1. gamma′-tetrairon nitride in Pm-3m: PBE mean atomic volume 10.9 Å³/atom [measured: Fe4N (P-43m): volume = 10.89 Å³/atom (diffraction)]